Calculated properties

SnGeBr2I2 in P2/m, freestanding sheet, number of layers: 3
functional: HSE06@PBE
calculated electronic band gap: 2.36 eV

B2 cesium hydride
functional: HSEsol
calculated electronic band gap: 3.35 eV
experiment: CsH (Fm-3m): band gap 4.4 eV (at zero pressure)

BaTaSbO6 in P312, (11-20) surface, 8.1 Å film
functional: HSE06@PBE
calculated electronic band gap: 4.18 eV

lithium bismuthide in P63/mmc, (0001) surface, 4.2 Å thick film
functional: PBE+D3(BJ)
calculated electronic band gap: 0.82 eV
experiment: bulk Li3Bi (Fm-3m): band gap 0.7 eV (thermal gap)

GaBP2 in R3m, (11-20) surface, 7.0 Å film
functional: GGA-PBE
calculated electronic band gap: 0.82 eV

silicon-I
functional: GW (G₀W₀@PBEsol)
calculated electronic band gap: 1.07 eV
experiment: band gap 1.11 eV (300 K)

PdNiSi4 in R-3m, (11-20) surface, 7.9 Å thick film
functional: r²SCAN
calculated electronic band gap: 0.00 eV

rock-salt magnesium oxide
functional: r²SCAN+rVV10
calculated electronic band gap: 5.58 eV
experiment: band gap 7.67 eV (rocksalt, direct)

Ruddlesden-Popper barium orthoplumbate in I4/mmm, (001) surface, 20.1 Å thick film
functional: GGA-PBEsol
calculated electronic band gap: 1.21 eV
experiment: bulk Ba2PbO4 (tetragonal, I4/mmm): band gap 1.7 eV (powder)

gadolinium monosulfide in Fm-3m, (110) surface, 9.8 Å thick film
functional: GGA-PBEsol
remark: not the ground state
calculated electronic band gap: 0.00 eV

Bi2ScSbS3Te3 in Cm
functional: LDA (VWN)
calculated electronic band gap: 0.60 eV

Mg2SnBr6 in C2/m, freestanding sheet, number of layers: 1
functional: PBE0@PBE
calculated electronic band gap: 4.36 eV

CoNiCu in I4mm, (110) surface, 7.1 Å film
functional: GGA-PBE
calculated electronic band gap: 0.00 eV

VTaTe4 in P2/m
functional: DFT-LDA
calculated electronic band gap: 0.00 eV

Hg2SeTe in Pmc21
functional: GGA-PBE
calculated electronic band gap: 0.00 eV

TiFeSb, (110) surface slab, thickness of about 8 Å, with substitution of the outermost Ti by Sc
functional: GGA-PBEsol
calculated electronic band gap: 0.00 eV

Al3GaP4 in Cm, (010) surface, 9.6 Å film
functional: PBE0@PBE
calculated electronic band gap: 3.12 eV

LaAgO2 in P63/mmc, (11-20) surface, 3.8 Å film
functional: GGA-PBE
calculated electronic band gap: 2.73 eV

Fe2GeSi in P21
functional: r²SCAN
calculated electronic band gap: 0.00 eV

KO in P-62m
functional: HSE06@PBE
calculated electronic band gap: 4.03 eV

GeSiO4 in Cmmm, (010) surface, 12.4 Å thick film
functional: HSEsol
calculated electronic band gap: 3.73 eV

Mg3ZnCd2S3Se3 in P31m
functional: HSEsol
calculated electronic band gap: 2.55 eV

TiPtSe3Te in Pm
functional: optB88-vdW
calculated electronic band gap: 0.00 eV

ZrV2N3 in P-3m1, (10-10) surface, 7.8 Å thick film
functional: GGA-PBEsol
calculated electronic band gap: 0.00 eV